Computed values

Compound, Symmetry, observed, Method, Volume per atom [Å³/atom]
Ca₂Pd₂In, "C2/c, no. 15", -, r2SCAN meta-GGA, 22.9
MgCoO2, P4/mmm, -, r2SCAN+U, 9.5
BaCeO₃, "Pm-3m, no. 221", BaCeO3 (Pnma): volume = 17.01 Å³/atom (diffraction), HSE06 hybrid DFT, 17.3
LuZn₃N₃, "P6₃/mmc, no. 194", -, r2SCAN meta-GGA, 12.0
CaNi₄In₆, "I-42m, no. 121", -, r2SCAN meta-GGA, 19.2
RhSnTe, "P2₁/c, no. 14", -, r2SCAN+rVV10, 22.3
Mg₂MnNb₂O₈, "C2/c, no. 15", -, r2SCAN+U, 11.4
Mn₃Ga₄, "C2/m, no. 12", -, r2SCAN meta-GGA, 15.5
InGa2N3, Cmc21, -, r2SCAN meta-GGA, 12.6
Sc2HfO5, Cmc21, -, r2SCAN meta-GGA, 13.4
Cs2HgSe2, I4/mmm, "Cs2HgSe2 (Pbam): volume = 39.83 Å³/atom (100 K, diffraction)", HSE06 hybrid DFT, 48.9
Li₃Ta₄O₁₂, "P1, no. 1", -, r2SCAN meta-GGA, 11.2